Within rev-vdW-DF2, Hg2ClI (I4mm) is found to have a computed band-gap energy of 1.45 eV.
Within HSEsol, Ag4Br3Cl (Pm-3m) is found to have a computed band-gap energy of 1.83 eV.
gallium(III) phosphide (P-6m2) was studied in HSE03, where its computed band-gap energy equals 0.00 eV. As measured, GaP (cubic, F-43m) has a band gap of 2.26 eV (300 K).
Within HSE06@PBE, HfZrSe4 (Pc) is found to have a computed band-gap energy of 1.61 eV.
Within PBEsol+D3, Al2B4N5P (P3m1) (external pressure of 6 GPa) is found to have a computed band-gap energy of 0.00 eV.
Within PBEsol, Sn3SiO8 (Immm) (+2.25% biaxial strain in the (001) plane) is found to have a computed band-gap energy of 0.99 eV.
Within r2SCAN+rVV10, simple cubic elemental bismuth (external pressure of 1 GPa) is found to have a computed band-gap energy of 0.00 eV. In the lab, Bi (phase not stated) shows a band gap of 0.8 eV (monolayer, planar honeycomb bonded to SiC(0001), topologically nontrivial gap).
Al3PAsSb (P3m1) was studied in SCAN, where its computed band-gap energy equals 0.73 eV.
HfPt3Si4 (Pm) (uniaxial strain ε = +1.6% along [100]) was studied in PBE, where its computed band-gap energy equals 0.00 eV.
Within r2SCAN+rVV10, zirconium nitride iodide (R-3m) (-1.5% biaxial strain in (0001), no Poisson relaxation) is found to have a computed band-gap energy of 0.86 eV.
Within mBJ, Al2TaNbO8 (Cm) (+1.5% biaxial strain in (001), no Poisson relaxation) is found to have a computed band-gap energy of 4.30 eV.
Sc4AlGaN6 (C2) was studied in PBE, where its computed band-gap energy equals 0.78 eV.
10H-SiC (P3m1) was studied in PBEsol, where its computed band-gap energy equals 1.89 eV. When SiC (4H, P63mc) is measured, the band gap is 3.2 eV (scanning tunnelling spectroscopy).
Within PBE, MoNbCN (R3m) (external pressure of 6 GPa) is found to have a computed band-gap energy of 0.00 eV.
MgCdHF3 (Cmcm) (external pressure of 3 GPa) was studied in PBE0@PBE, where its computed band-gap energy equals 6.84 eV.
Within LDA, TiSiC2 (P3m1) (uniaxial strain ε = -2.4% along [11-20]) is found to have a computed band-gap energy of 0.60 eV.
A 2D slab of WMoS4 (uniaxial Δa/a0 = +1.5%, with a the shortest lattice vector) was studied in HSE06, where its computed band-gap energy equals 2.15 eV.
Cd2SeTe (P-4m2) was studied in GW (G₀W₀@PBEsol), where its computed band-gap energy equals 1.03 eV.
Mo4Se3Te5 (Pm) was studied in rev-vdW-DF2, where its computed band-gap energy equals 0.63 eV.
Within PBE, Pt3NiSi4 (Cmc21) ((001) in-plane biaxial strain of -1%) is found to have a computed band-gap energy of 0.00 eV.
B6N5Sb (Amm2) was studied in r2SCAN+D3(BJ), where its computed band-gap energy equals 0.00 eV.
Within AM05+U, 1201-type Sr2CuTlO5 is found to have a computed band-gap energy of 0.00 eV.
Within WC, TaSi3C4 (P3m1) (uniaxial ε_[11-20] = +3%, ε⊥ = 0) is found to have a computed band-gap energy of 0.00 eV.
Zr3Mo2Si3 (P63/mcm) (lattice fixed to that of Zr3Ti2Si3) was studied in PBEsol, where its computed band-gap energy equals 0.00 eV.
In2Ga3NAs4 (R3m) was studied in PBE, where its computed band-gap energy equals 0.00 eV.
Within HSE06@PBE, aluminium dichloride (Pnna) (lattice fixed to that of GaCl2) is found to have a computed band-gap energy of 4.12 eV.
In3GaTe4 (I422) (at 1.5 GPa) was studied in r2SCAN, where its computed band-gap energy equals 0.00 eV.
Within GW (G₀W₀@LDA), rock salt barium sulphide (Fm-3m) (external pressure of 1 GPa) is found to have a computed band-gap energy of 3.59 eV. In experiments on BaS (Fm-3m) at ambient pressure, the band gap is 3.81 eV (an indirect gap, at an unstated temperature).
Ga4AlN5 (I-4m2) ((100) in-plane biaxial strain of -1.5%) was studied in PBEsol, where its computed band-gap energy equals 2.19 eV. Experiment gives Al0.2Ga0.8N (alloy, P63mc) an optical gap of 3.88 eV (film, n-type, on sapphire, from transmission cut-off near 320 nm, nominal composition, optical transmission).
Within r2SCAN, LiNiP2O7 (C2) ((100) in-plane biaxial strain of +1.6%) (remark: doubtful: the gap is so narrow that the bands may be crossed or inverted) is found to have a computed band-gap energy of 0.02 eV.
Au2In3 (C2/m) (external pressure of 0.5 GPa) was studied in optB86b-vdW, where its computed band-gap energy equals 0.00 eV.
Within SCAN, Sc2TaNbRu4Si4 (Pm) (+1.12% shear deformation between [001] and [100]) is found to have a computed band-gap energy of 0.00 eV.